| Crystal | Space group | Case | observed | Functional | Atomic volume [Å3/atom] |
|---|---|---|---|---|---|
| Co₃Cu₃NbTa | P6̄m2 | - | - | r2SCAN | 12.3 |
| gold (Au) | - | - | volume 16.96 Å³/atom (diffraction) | revTPSS | 17.0 |
| CGe₇Si₆Ta₂ | P3m1 | - | - | PET-OMat-S (machine-learned potential) | 20.6 |
| ordered CoGe₀.₂₅Si₀.₇₅ | R3 | (0001) plane strained biaxially by +0.75% | - | PBEsol | 11.0 |
| BrPSn₂ | Amm2 | under an applied pressure of 1.5 GPa | - | LDA | 24.4 |
| PdCuCo4 | P4/mmm | - | - | MACE-MPA-0 (machine-learned potential) | 15.0 |
| Mn₃Rh₃Sn₂ | P4mm | - | - | PBEsol | 14.6 |
| Co₃NiSi₈ | Pmmm | - | - | MACE-MPA-0 (machine-learned potential) | 13.0 |
| CoNi₄Si₁₀ | C2/m | -1.5% [010] uniaxial strain | - | MACE-MPA-0 (machine-learned potential) | 13.3 |
| CoPdSi₂ | P2₁ | (001) plane strained biaxially by -1% | - | SevenNet-0 (machine-learned potential) | 12.5 |
| GaB3N2P2 | Amm2 | - | - | PBEsol | 10.3 |
| BiGe₂SbSe₅ | R3m | (0001) plane strained biaxially by +0.5% | - | rev-vdW-DF2 | 26.4 |